DFT results

At the PET-MAD-S 1.6 (machine-learned potential) level, ordered Mg0.5Cd0.5Te in P-4m2 (pressurized to 1.5 GPa) shows a volume per atom of 33.1 A^3/atom.
At the BEEF-vdW level, half-Heusler ZrPtSn (uniaxial strain ∥ [001]: +1.5%) shows a volume per atom of 22.3 A^3/atom.
At the SCC-DFTB (tight binding) level, Si-III (pressurized to 3 GPa) shows a volume per atom of 18.0 A^3/atom. In experiments on Si (Ia-3) at ambient pressure, the volume is 18.26 Å³/atom (diffraction).
According to PET-OMat-S (machine-learned potential), SrCaRh3Zn in R3m has a volume per atom of 18.9 A^3/atom.
At the DFT-PBEsol level, anti-PbCl2-type Rb2Te shows a volume per atom of 44.7 A^3/atom.
At the DFT (LDA) level, ScAgCuSi in F-43m shows a volume per atom of 14.8 A^3/atom.
At the DFT-PBEsol level, TiZrSn2Bi2 in P4mm shows a volume per atom of 23.4 A^3/atom.
According to DFT-PBEsol, Al5PBi2Sb2 in R3m (-0.8% biaxial strain in the (0001) plane) has a volume per atom of 28.0 A^3/atom.
According to DFT (r2SCAN), Li2HfBr2I4 in C2/m has a volume per atom of 37.4 A^3/atom.
At the DFT (r2SCAN) level, Cd2Si2AsP3 in C2 shows a volume per atom of 21.9 A^3/atom.
At the vdW-DF3-opt1 level, NbTa2C2 in R-3m shows a volume per atom of 12.7 A^3/atom.
At the PET-MAD-S 1.6 (machine-learned potential) level, NbMo2Al in Ama2 shows a volume per atom of 15.9 A^3/atom.
According to DFT-PBEsol, AlIn2Te2S2 in Cm has a volume per atom of 24.6 A^3/atom.
At the DFT-PBEsol level, Ta2Si in I4/mcm ((110)-plane biaxial strain: -2.4%) shows a volume per atom of 15.3 A^3/atom.
According to DFT-PBEsol, In2SnSe5 in P1 has a volume per atom of 32.0 A^3/atom.
According to PET-OMat-S (machine-learned potential), AgCuZnSnSe4 in I-4 has a volume per atom of 25.5 A^3/atom.
At the MACE-MPA-0 (machine-learned potential) level, half-Heusler VNiSb (pressurized to 2.5 GPa) shows a volume per atom of 16.8 A^3/atom.
According to DFT-PBEsol, Y6AlCr2N3 in C2/m (remark: not the ground state) has a volume per atom of 19.3 A^3/atom.
At the PET-OMat-S (machine-learned potential) level, Ag2CuSn in Imm2 shows a volume per atom of 17.9 A^3/atom.
According to DFT (r2SCAN), YLu3Zr2P6 in Amm2 has a volume per atom of 20.3 A^3/atom.
According to SevenNet-l3i5 (machine-learned potential), Mg4Pd2GaAl in P-6m2 has a volume per atom of 18.3 A^3/atom.
According to vdW-DF-cx, InGa2N2As in P3m1 (pressurized to 5 GPa) has a volume per atom of 16.0 A^3/atom.
At the HSE06+D3(BJ) level, In5GaSe3S3 in P3m1 shows a volume per atom of 25.9 A^3/atom.
According to DFT (r2SCAN), KCu4P3 in R-3m has a volume per atom of 17.3 A^3/atom.
At the SevenNet-0+D3(BJ) (machine-learned potential) level, TiAs2O6Br2 in P-3 shows a volume per atom of 16.8 A^3/atom.
According to GFN1-xTB (tight binding), Zr4Se3S5 in Cm (remark: doubtful: it relaxed to a cell whose proportions differ from the given one's by over 8%) has a volume per atom of 22.8 A^3/atom.
At the hybrid DFT (HSE06) level, LaGa2Cu3O6 in C2/m shows a volume per atom of 13.0 A^3/atom.
At the r2SCAN+D3(BJ) level, In4N3As in P3m1 shows a volume per atom of 18.1 A^3/atom.
At the TM level, LaZn4Pd in F-43m shows a volume per atom of 17.1 A^3/atom.
At the DFT-PBEsol level, BaNi3 in R-3m (uniaxial strain ∥ [0001]: -2%) shows a volume per atom of 18.4 A^3/atom.
According to DFT (LDA), Ca2PdO4 in Cmmm has a volume per atom of 13.6 A^3/atom.
According to MACE-MPA-0 (machine-learned potential), AgZnNO4 in I-4 has a volume per atom of 13.2 A^3/atom.